monoclinic AuGa<sub>2</sub>AlP<sub>4</sub> (Pm) by PET-OMat-S (machine-learned potential) => atomic volume 21.1 Å^3/atom
orthorhombic InGaP<sub>2</sub> (Pmn2<sub>1</sub>) by LDA => computed energy band gap 0.88 eV [experiment: Ga0.5In0.5P (alloy, F-43m): band gap 1.85 eV (direct)]
CoNiSi2 (Pmn21), -1% biaxial strain in the (100) plane by PBEsol => electronic density of states near the Fermi level (within about 0.2 eV) 0.346 states/eV per atom
tetragonal SiO<sub>2</sub> (I4/mmm), at 9 GPa by HSE06@PBE => computed lowest direct band-gap energy E<sub>dir</sub> 7.181 eV [experiment: SiO2 (P42/mnm) at ambient pressure: optical gap 8.75 eV (single crystal, 290 K, optical absorption threshold)]
Al4PAs2Sb (Cm) by PET-OMAD-S (machine-learned potential) => lowest Γ-point phonon frequency excluding acoustic modes (imaginary reported as negative) 60.02 1/cm
cubic HfCo<sub>2</sub> (Fd-3m), -0.5% biaxial strain in the (001) plane by AM05 => electronic density of states near the Fermi level (within about 0.2 eV) 1.340 states/eV per atom, spin polarization near E<sub>F</sub> -2.03 %, largest on-site spin moment 0.281 μB
hexagonal TiTaSi<sub>2</sub> (P-6m2), -1.2% uniaxial strain along [001] by revPBE => electronic density of states near the Fermi level (within about 0.2 eV) 0.429 states/eV per atom, mean Fermi speed 6.399 10⁵ m/s
PbF2 (Fm-3m), +2.4% biaxial strain in the (001) plane by PBE => electron effective mass 0.73 mₑ